Simulation summary

We ran DFT (r2SCAN) on NaTbSe2 (space group R-3m) and found that its V/N is 25.7 Å³/atom. We ran DFT (r2SCAN) on the (110) surface plane of SbAs2Se6 (space group C2/c) (remark: perhaps lowered by a distortion) and found that its γ_surf is 0.09 J m-2. When CuMg2GaSe4 (space group I-42m) is calculated with DFT (r2SCAN), the V/N is 24.0 Å³/atom. When La3BiS6 (space group P21/m) is calculated with the RPA on formation and cohesion (on r2SCAN's orbitals), the RPA formation energy is -1.91 eV per atom. When sulvanite Cu3VS4 (space group P-43m) is calculated with DFT (r2SCAN), the magnetic moment is 0.00 μB/atom. When SnIrO4 (space group Cmmm) is calculated with DFT (r2SCAN), the shear elastic modulus is 91 GPa and the Young modulus is 241 GPa. When the (114) surface plane of YNi2Ge3 (space group I4/mmm) (non-spin-polarized) is calculated with DFT (r2SCAN), the E_vac − EF is 4.07 eV. When the (001) surface plane of Ag2CuGeSe4 (space group I-42m) is calculated with r2SCAN+rVV10, the γ_surf is 0.58 J m-2. We ran r2SCAN+rVV10 on the (10-17) surface plane of SnGe4Te4S (space group R3m) and found that its γ_surf is 0.41 J m-2. When CdIn3AsTe4 (space group P1) is calculated with hybrid DFT (HSE06), the calculated smallest direct gap is 1.35 eV. When Sc6FeSb2 (space group P-62m) (pH: 7) is calculated with a Pourbaix diagram (r2SCAN, with tabulated energies of ions and oxides), the Gibbs free energy relative to the stable Pourbaix phases at 1.23 V and pH 7 is 7.25 eV per atom, the proportion of atoms other than O and H forming aqueous or gaseous species at 1.23 V and pH 7 is 0.00 % and the volume ratio of oxygen-containing solid products to the parent phase at pH 7 and 1.23 V is 1.4. We ran r2SCAN+rVV10 on the (001) surface plane of Tb5SiSe5 (space group C2/m) and found that its γ_surf is 0.90 J m-2. When MgGeTeO6 (space group P-31c) is calculated with hybrid DFT (HSE06), the V/N is 10.8 Å³/atom. We ran DFT (r2SCAN) on a neutral Si monovacancy in BaSr2MgSi2O8 (space group P-3m1) (Si-rich growth conditions) and found that its E_f is 13.54 eV. We ran a hydrogen-like model (on r2SCAN's band mass) on Li at an interstitial site in PtGe64 (space group R-3m) (remark: a hydrogen-like estimate) and found that its depth of the donor charge transition level from the CBM is 0.00 eV and its deepest defect energy level (above the VBM or below the CBM, whichever is closer) is 0.00 eV. We ran DFT (r2SCAN) on ZrTi7V16O56 (space group R-3) and found that its ρ is 2.85 g/cm³, its energy relative to the most stable decomposition products is 0 meV/atom and its energy of cohesion is 6.17 eV per atom. We ran HSE06+D3 on Ag2InGaS4 (space group I-4) and found that its formation enthalpy is -0.58 eV per atom. When the (0001) surface plane of Na2Ba2Mg15 (space group R-3m) is calculated with r2SCAN+rVV10, the γ_surf is 0.73 J m-2. We ran DFT (r2SCAN) on the (001) surface plane of ThCr2Si2C (space group P4/mmm) and found that its γ_surf is 1.89 J m-2. When BaIrGe3 (space group I4mm) is calculated with DFT (r2SCAN), the V/N is 21.3 Å³/atom. When Ti2NbSi (space group Cmcm) is calculated with DFT-PBEsol, the ρ is 5.65 g/cm³, the energy relative to the most stable decomposition products is 42 meV/atom and the density of states at the Fermi energy is 0.72 per eV per atom. We ran hybrid DFT (HSE06) on Sc3Ge6N11 (space group P4bm) and found that its calculated Eg is 3.68 eV. We ran r2SCAN+rVV10 on Zr4GaC2 (space group Cmcm) and found that its bulk modulus B is 162 GPa. We ran DFT (r2SCAN) on Y3U2O10 (space group C2/m) and found that its V/N is 12.6 Å³/atom.